{"compound": "rhombohedral antimony", "space_group": "No. 166", "lab value": "volume 30.20 Å³/atom (diffraction)", "method": "PBEsol", "mean atomic volume [Å³/atom]": 29.6}
{"compound": "rhombohedral GaAlP2", "space_group": "No. 160", "method": "PET-OMat-S+D3(BJ) (machine-learned potential)", "mean atomic volume [Å³/atom]": 20.2}
{"compound": "vacancy-ordered double perovskite potassium hexabromoplatinate", "space_group": "No. 225", "system": "-1.5% biaxial strain in the (001) plane", "lab value": "unstrained K2PtBr6 (Fm-3m): volume 30.80 Å³/atom (diffraction)", "method": "PBEsol", "mean atomic volume [Å³/atom]": 28.3}
{"compound": "2H-SiC", "space_group": "P63mc", "lab value": "volume 10.34 Å³/atom (diffraction)", "method": "LDA", "mean atomic volume [Å³/atom]": 10.1}
{"compound": "tetragonal Fe4CoPtNi2", "space_group": "No. 123", "method": "MACE-MPA-0 (machine-learned potential)", "mean atomic volume [Å³/atom]": 12.2}
{"compound": "cubic SrHF (strontium hydride fluoride)", "space_group": "No. 216", "system": "+1.5% biaxial strain in the (001) plane", "method": "PBE", "mean atomic volume [Å³/atom]": 17.2}
{"compound": "cubic mercury telluride", "space_group": "No. 216", "lab value": "volume 33.85 Å³/atom (diffraction)", "method": "AM05", "mean atomic volume [Å³/atom]": 36.0}
{"compound": "tetragonal TaNb", "space_group": "No. 129", "system": "P4/nmm order with 25% unlike pairs", "method": "PET-OMat-S (machine-learned potential)", "mean atomic volume [Å³/atom]": 18.3}